formula	space group	case	method	calculated band gap [eV]	measured
trigonal SnCdS₂	No. 156	-	r2SCAN	1.2	-
orthorhombic Sc₂SSe₂	No. 71	at 1 GPa	HSE06	1.2	-
rhombohedral Ga₇N₂P₂As₃	No. 160	+0.75% (0001) biaxial strain	HSE06	0.0	-
zinc-blende CdS	F-43m	+0.5% uniaxial strain along [001]	HSE06	1.9	unstrained CdS (sphalerite, F-43m): band gap 2.42 eV (298 K)
tetragonal Fr₂AsOClF₄	No. 107	-	HSE06	4.4	-
monoclinic BeCd₄Se₂Te₃	No. 8	-	HSE06	1.5	-
cubic Mn₃Pt	No. 221	-	HISS	0.0	Mn3Pt (cubic L1_2, Pm-3m): band gap 0 eV (metallic, no gap)
rhombohedral TiSn₃S₈	No. 166	-	HSE06	1.4	-
orthorhombic GaO	No. 71	-	PBEsol	1.8	-
tetragonal MgAt₂	No. 137	-	r²SCAN+D3(BJ)	2.7	-
orthorhombic Pt₂Au	No. 71	-	PBEsol	0.0	-
triclinic TaS₂IBr	No. 2	-	DD-PBE0+SOC	2.5	-
trigonal Y₂ZnAl₃	No. 156	in the unit cell of Y₂ZnGa₃	optB88-vdW	0.0	-
epsilon-InSe	-	sheared by +2.25% between the [11̄00] and [0001] axes	rVV10	0.0	unstrained InSe (P-6m2): band gap 1.31 eV (4 K, near-band-edge photoluminescence peak)
InAlPAs	R3m	+1% biaxial strain in the (0001) plane	HSE06	2.0	-
TiNb2CN2	P-3m1	-	HSEsol	0.0	-